Computed values

BiReO$_{4}$ (Cmcm) by r2SCAN meta-GGA -> mean atomic volume 13 Å³ per atom; vs measured: volume 13.20 Å³/atom (diffraction)
Ag2Be9S10 (P-4m2) by r2SCAN meta-GGA -> mean atomic volume 15 Å³ per atom
NaTlCl$_{2}$ (R$\bar{3}$m) by r²SCAN+rVV10 -> mean atomic volume 26 Å³ per atom
Pt$_{2}$ThSe$_{4}$ (P4/mnc) by r2SCAN meta-GGA -> mean atomic volume 24 Å³ per atom
Pt$_{3}$Al$_{4}$Si$_{4}$ (Ibam) by r2SCAN meta-GGA -> mean atomic volume 16 Å³ per atom
TiPdSn (P63mc) by r2SCAN meta-GGA -> mean atomic volume 19 Å³ per atom
CuCoO$_{2}$ (P6$_{3}$/mmc) by r²SCAN+U -> mean atomic volume 10 Å³ per atom; vs measured: CuCoO2 (R-3m): volume 10.05 Å³/atom (diffraction)
CaCuTiNbO6 (R3) by HSE06 hybrid DFT -> mean atomic volume 11 Å³ per atom
RhAsSe (P213) by r²SCAN+rVV10 -> mean atomic volume 18 Å³ per atom
Na$_{4}$AgAu (I422) by r2SCAN meta-GGA -> mean atomic volume 26 Å³ per atom
Ti$_{2}$CO (R$\bar{3}$m) by r2SCAN meta-GGA -> mean atomic volume 10 Å³ per atom
Hf2IrAl3 (P63/mmc) by DFT (PBEsol) -> mean atomic volume 16 Å³ per atom
SrTe (P6$_{3}$/mmc) by r2SCAN meta-GGA -> mean atomic volume 38 Å³ per atom
Sn$_{5}$P$_{12}$S$_{5}$ (Pm) by r²SCAN+rVV10 -> mean atomic volume 23 Å³ per atom
CaReB$_{4}$ (Pbam) by r2SCAN meta-GGA -> mean atomic volume 10 Å³ per atom
BaAcCoNiC$_{4}$ (P4$_{1}$) by r²SCAN+rVV10 -> mean atomic volume 15 Å³ per atom